Computed values

formula; space group; system; method; remark; result; lab value
zinc-blende GaAs; F-43m; Si on Ga's site next to Te on As's site; HSE; -; "metastable (+1/0) defect level above the top of the valence band 0.87 eV; metastable (+1/0) defect level below the bottom of the conduction band 0.48 eV"; -
CsTa3O12Se2; P-3m1; (0001) surface plane, half a plane of Cs termination above 3 O, from the bulk band edges; r²SCAN; -; VBM depth below vacuum 5.64 eV; -
wadeite (ZrK2Si3O9); -; oxygen-site nitrogen, site multiplicity 6, Wyckoff letter h, frac. coords 0.48 0.39 0.25; DD-RSH-CAM; -; "(0/-1) defect level above the top of the valence band 4.66 eV; (0/-1) defect level below the bottom of the conduction band 4.46 eV"; -
TiMg6O8; Fm-3m; oxygen-site fluorine, 24e site at (0.23, 0, 0), most favorable growth conditions for the defect; r2SCAN with HSE06 band edges; -; "formation energy (charge +1, Fermi level at VBM) -3.41 eV; formation energy (charge 0, Fermi level at VBM) 1.24 eV"; -
Sn2AlHf5; I4/mcm; (101) surface plane, Hf termination above Sn; r²SCAN; -; γ_surf 1.77 J/m^2; -
1T-zirconium(IV) sulfide; -; -; r2SCAN+rVV10; -; enthalpy of formation -1.80 eV/atom; formation enthalpy = -135.3 kcal/mol (298 K)
rhombohedral dichromium trisulfide; -; -; r²SCAN; -; computed E_g 0.81 eV; band gap = 0.98 eV (powder, UV-Vis absorption)
Al8Ge; I4/mmm; (301) surface, ending in Al8Ge over Al8Ge; r²SCAN; -; γ_surf 0.84 J/m^2; -
chalcopyrite AGS; -; gallium antisite on the sulfur site, under the most favorable growth conditions for the defect; r2SCAN with HSE06 band edges; further charges may be stable; defect formation energy at mid-gap 2.53 eV; -
cadmium(II) sulfide (CdS); P6_3mc; (10-10) surface plane, CdS termination above CdS; r2SCAN+rVV10; -; change in distance of the outermost S atoms from the slab midplane on relaxation 0.25 Å; -
HfCa4N4; P-1; (2-21) surface plane, CaN (out of HfCa4N4) termination above Ca3HfN3 (out of HfCa4N4) and HfCa4N4, from the bulk band edges; HSE; -; VBM depth below vacuum 3.40 eV; -
CdAg2SiSe2S2; C2; missing cadmium atom; r2SCAN with HSE06 band edges; -; "E_ZPL (electron capture, initial charge 0) 1.07 eV; E_rel (e⁻ capture at q = 0) 1.67 eV; avg. phonon energy (e⁻ capture at q = 0) 19 meV; lower bound on the electron–phonon coupling strength (Huang–Rhys S) for electron capture at defect charge 0 86.4; classical CC-diagram barrier to nonradiative electron trapping by a defect of charge 0 0.05 eV"; -